According to HSE06, a neutral Sn-on-Ag antisite in AgSn4Sb5 (I4/mmm) (50-atom cell) has an electronic density of states near the Fermi level (within about 0.4 eV) of 0.397 states/eV per atom.
At the SevenNet-0 (machine-learned potential) level, Bi1 Te3 Y4 (Cmmm) shows a V/N of 30 Å³ per atom.
At the HSE06 level, the (100) face of Al1 Ta1 (I41/amd) (9.8 Å film) shows a vacuum work function of 4.6 eV.
According to r²SCAN+rVV10, Bi1 O3 Y1 (C2/c) has a calculated largest gap near EF of 3.560 eV and a calculated ε(lowest unoccupied) − ε(highest occupied) of 3.560 eV. When Bi1 O3 Y1 (defective fluorite-type cubic, Fm-3m) is measured, the smallest direct gap is 3.6 eV (film, spectroscopic ellipsometry and optical transmission).
According to LDA, Mo2 Nb1 P4 Ta1 (P3m1) has an electronic density of states near the Fermi level (within about 0.4 eV) of 0.410 states/eV per atom.
According to optB88-vdW, Ga_i[0] in As5 Ga3 In2 (Cm) (30-atom cell, from the pure elements) (remark: doubtful: it includes the strain energy of another functional's geometry) has a formation energy E_f of 2.5 eV.
According to PBEsol+DMFT, Co7 Ru1 Ta3 Ti1 (R3m) has a maximum dynamically screened moment of a d shell in the paramagnetic state of 0.294 Bohr magnetons and a maximum short-time (τ = 0) d-shell moment of 1.615 Bohr magnetons.
At the PBEsol level, Cd1 S4 Sn3 (Pm-3m) shows a V/N of 23 Å³ per atom.
According to r²SCAN+D3(BJ), Sn substituting for Ta in 2H-TaS2 (P63/mmc) (1 in 8) (remark: doubtful: the cells may differ in a second way, such as a distortion that only some of them made, so their differences needn't come from the stated change) has an electronic density of states near the Fermi level (within about 0.4 eV) of 0.457 states/eV per atom.
At the r²SCAN+rVV10 level, Nb1 Pd1 (P4/mmm) (remark: doubtful: it includes the strain energy of another functional's geometry) shows a formation energy of -0.3 eV per atom.
According to r2SCAN, Ta_Pb in galena (PbS) (Fm-3m) (1 in 16) has an a-axis length of 5.938 Å, an average bond length at the dopant site (6 nearest neighbors) of 2.550 Å and a volume change per atom of -1.851 %.
According to r2SCAN, As substituting for Sn (site 2 of 2) in Sn3Te4 (R-3m) (1 in 12) has an electronic density of states near the Fermi level (within about 0.4 eV) of 0.455 states/eV per atom.
At the HSE06 level, Ba_La (next to 12 Ge) in Ge3 Ir1 La2 (P6/mmm) (1 in 8) shows an electronic density of states near the Fermi level (within about 0.4 eV) of 0.346 states/eV per atom.
According to HISS, the (010) face of Co5 Fe1 Zr6 (Cmmm) (13.3 Å film) has an electronic density of states near the Fermi level (within about 0.2 eV) of 0.392 states/eV per atom, a spin polarization ratio near the Fermi energy of 11.52 % and a largest atomic spin magnetic moment of 2.224 Bohr magnetons.
At the r²SCAN+rVV10 level, Zn_Li in Fe1 Li1 O6 Ti2 (R3) (1 in 4) (remark: not the ground state) shows a total spin moment ms of the cell of 19 Bohr magnetons and a largest atomic spin magnetic moment of 3.995 Bohr magnetons.
At the PBEsol+DMFT level, a nanosheet of low-temperature CrI3 (2 layers) shows a maximum dynamically screened moment of a d shell in the paramagnetic state of 3.370 Bohr magnetons and a maximum short-time (τ = 0) d-shell moment of 3.552 Bohr magnetons.